First-principles data

Crystal; Symmetry; Case; expt.; Functional; Result
Ta2NbGe3Si3; C2; +1% axial strain in the [100] direction; -; PET-OMat-S (machine-learned potential); "energy relative to the unstrained structure 1.234 meV/atom; stress along the uniaxial loading direction (positive for tension) 2.507 GPa"
Sr2MgOsO6; Fm-3m; under +4.5% shear between [110] and [001]; -; DFT (PBEsol); net magnetic moment μ 0.2 μB/atom
anatase (titanium(IV) oxide); -; biaxially strained by +1% in the (001) plane; unstrained TiO2 (I41/amd): volume = 11.37 Å³/atom (298 K, diffraction); Buckingham (force field); atomic volume 11 Å³ per atom
Ta2WMo2C5; P3m1; +2% biaxial strain in the (0001) plane; -; DFT (PBE); density of states N(E) averaged over approximately EF ± 0.2 eV 0.415 states/eV per atom
MgZnO2; R3m; -1.2% biaxial strain in the (0001) plane; -; DFT (PBEsol); static dielectric constant ε0 7
Al4PAs2Sb; Pmm2; +0.8% axial strain in the [100] direction; -; rSCAN; theoretical min. direct gap 1.112 eV
Sr2TiZrO6; P4/mmm; -; -; SevenNet-l3i5 (machine-learned potential); E_form -3.2 eV per atom
CuFePt2F12; P-1; -; -; AM05; largest on-site spin moment 3.903 μ_B